GLLB-SC gives GeSi3O8 [Cmmm] (+2.4% biaxial strain in the (001) plane, other dimensions held) a directional harmonic mean hole mass ⟨1/mh*⟩⁻¹ of 1.763 mₑ.

PBEsol+U gives Sr2ZrTiO6 [Amm2, orthorhombic] a directional harmonic mean hole mass ⟨1/mh*⟩⁻¹ of 1.716 mₑ.

PBEsol gives V3Al [Pm-3n] (spins ferromagnetic) (remark: doubtful: it includes the strain energy of another functional's geometry) an E_f of -0.13 eV per atom.

PBE predicts that Ba3SrTaNbO9 [P3m1, trigonal] (remark: doubtful: it includes the strain energy of another functional's geometry) has an E_f of -2.94 eV per atom.

Measurements on MoSe1.5Te0.5 (alloy, P63/mmc) find an optical gap of 1.42 eV (1 layer, photoluminescence peak). LDA gives ordered MoSe1.5Te0.5 [P3m1, trigonal] (+0.8% biaxial strain in the (0001) plane) a calculated electronic band gap of 0.50 eV.

LDA gives MnPtGa [P63/mmc, hexagonal] (-0.8% biaxial strain in the (0001) plane) an εzz (z normal to the (0001) plane) of 0.661 %.

PET-OMat-S (machine-learned potential) gives ordered HgS0.5Te0.5 [P3m1, trigonal] a wavenumber of the lowest-lying optical phonon at the Brillouin zone centre (negative if imaginary) of 19.43 cm-1.

PW91 gives Al3P2As [P3m1, trigonal] (-1.2% biaxial strain in the (0001) plane) a mean atomic volume of 21.3 A^3/atom.

PBE predicts that Pb2HfTiO6 [P4mm, tetragonal] (-0.8% biaxial strain in the (001) plane) has a directional harmonic mean hole mass ⟨1/mh*⟩⁻¹ of 0.549 mₑ, an E(ε) − E(0) of 0.554 meV atom⁻¹ and an average of the two in-plane principal stresses (tension taken as positive) of -0.850 GPa.

PET-OMat-S (machine-learned potential) gives ScInN2 [Cmmm] a bulk modulus B of 179 GPa.

MACE-MPA-0 (machine-learned potential) gives ordered Zr0.5Ti0.5H2 [C2/m, monoclinic] (remark: doubtful) a shear modulus (VRH average) of 49.32 GPa, a VRH-averaged elastic modulus E of 132.7 GPa, an elastic modulus C11 of 207.7 GPa, an elastic modulus C12 of 103.8 GPa, an elastic modulus C13 of 106.9 GPa and an elastic modulus C33 of 242.7 GPa.

PBEsol predicts that MoN (molybdenum mononitride) [P63/mmc, hexagonal] has a N(EF) of 0.369 states/eV per atom.

LDA predicts that an atomically thin sheet of SnSc2Te4 has an ionisation energy of 5.38 eV.

r2SCAN predicts that Al4SbPAs2 [Pm] has a mean atomic volume of 23.8 A^3/atom.

PBEsol predicts that Fe2CoNi [P4/mmm, tetragonal] has a unit-cell parameter a of 3.563 Å, a c-axis length of 3.405 Å, a crystallographic density Dx of 8.808 g/cm3, a mean NN distance of 2.464 Å, a shortest Fe–neighbor distance in the first coordination shell of 2.464 Å and a distance from iron to the furthest atom in its first coordination sphere of 2.519 Å.

GW (G0W0@PBE) gives CaHBr (calcium hydride bromide) [P63/mmc, hexagonal] (on the lattice of CaHI) a calculated minimum direct energy gap of 5.981 eV.